First-principles data

With DFT-LDA, we obtain for TiFe2C in Fm-3m an a-axis lattice constant of 5.273 Å, a ρ of 7.773 g cm⁻³, an average nearest-neighbor distance of 2.283 Å and a mean interatomic distance between carbon and its 8 nearest neighbouring atoms of 2.283 Å. With DFT (PBE), we obtain for Ag6AlSn in Pmm2 an a-axis lattice constant of 4.751 Å, a b-axis length of 6.008 Å and a c of 5.127 Å. With r2SCAN meta-GGA, we obtain for Al3AsP2 in P3m1 an a-axis lattice constant of 3.917 Å and a c of 9.598 Å. With DFT-LDA, we obtain for ordered Ge0.9Si0.1 in Cm an a-axis lattice constant of 6.850 Å, a b-axis length of 3.977 Å, a c of 16.31 Å, a ρ of 5.142 g cm⁻³, an average nearest-neighbor distance of 2.419 Å and a mean interatomic distance between silicon and its 4 nearest neighbouring atoms of 2.406 Å. With DFT (PBEsol), we obtain for B substituting for Si in Mg2TiSiO6 in R3 (1 in every 4 substituted) an a-axis lattice constant of 4.943 Å, a c of 13.42 Å, an average distance from the dopant site to its 6 nearest neighbors of 2.133 Å and a relative variation of the volume per atom of 1.929 %. Calculations on Te substituting for As in Tl3AsS3 in R3m (1 in every 4 substituted) with DFT (PBEsol) yield an a-axis lattice constant of 9.437 Å, a c of 6.992 Å, an average distance from the dopant site to its 3 nearest neighbors of 2.420 Å and a relative variation of the volume per atom of 0.430 %. With DFT (PBEsol), we obtain for Zn substituting for Al in Ga2AlPAs2 in I-4m2 (1 in 5) an a-axis lattice constant of 3.955 Å, a c of 16.73 Å, an average distance from the dopant site to its 4 nearest neighbors of 2.416 Å and a relative variation of the volume per atom of -0.284 %. With DFT (PBE), we obtain for an Ag substitutional in gold in Cmcm (doped with 6.25% silver and biaxially strained by +0.8% in the (11-20) plane) an a-axis lattice constant of 2.892 Å, a b-axis length of 5.101 Å, a c of 4.912 Å, an average distance from the dopant site to its 12 nearest neighbors of 2.944 Å and a relative variation of the volume per atom of 0.728 %. Calculations on Al substituting for Ge in Ge3Si3N8 in P-6 (1 in 6) with DFT (PBEsol) yield an a-axis lattice constant of 7.859 Å, a c of 2.991 Å, an average distance from the dopant site to its 4 nearest neighbors of 1.843 Å and a relative variation of the volume per atom of 0.353 %. Calculations on GeSi5 in P-1 with DFT (PBE) yield an a-axis lattice constant of 3.908 Å, a b-axis length of 6.756 Å and a c of 10.32 Å. With DFT (PBEsol), we obtain for Co substituting for Fe (site 2 of 3) in NiFe in C2 (with 8.33% cobalt) an a-axis lattice constant of 4.293 Å, a b-axis length of 7.488 Å, a c of 4.293 Å, an average distance from the dopant site to its 12 nearest neighbors of 2.471 Å and a relative variation of the volume per atom of -0.299 %. With DFT (PBE), we obtain for ReSTe in F-43m an a-axis lattice constant of 10.16 Å, a ρ of 8.757 g cm⁻³, an average nearest-neighbor distance of 2.505 Å and a minimum nearest-neighbour distance of 2.346 Å. In the lab, ReSTe (F-43m) shows a = 10.044 Å (296 K, diffraction). Calculations on Ba3Mo2O7 in I4/mmm with DFT (PBEsol) yield an a-axis lattice constant of 4.029 Å and a c of 21.31 Å. Calculations on HfSSe in P3m1 (under +1.5% of biaxial strain in the (0001) plane) with PBE+D3(BJ) yield an a-axis lattice constant of 3.715 Å and a c of 5.888 Å. Calculations on ordered Zr0.5Ti0.5Se2 in P2/m with PBE+D3(BJ) yield an a-axis lattice constant of 5.930 Å, a b-axis length of 3.613 Å, a c of 6.267 Å, a ρ of 5.627 g cm⁻³, an average nearest-neighbor distance of 2.585 Å and a lattice parameter β (conventional cell) of 90.06 degrees. With r2SCAN meta-GGA, we obtain for Mg substituting for Ag in rock-salt AgCl in Fm-3m (6.25% Mg) an a-axis lattice constant of 5.563 Å, an average distance from the dopant site to its 6 nearest neighbors of 2.532 Å and a relative variation of the volume per atom of 1.171 %.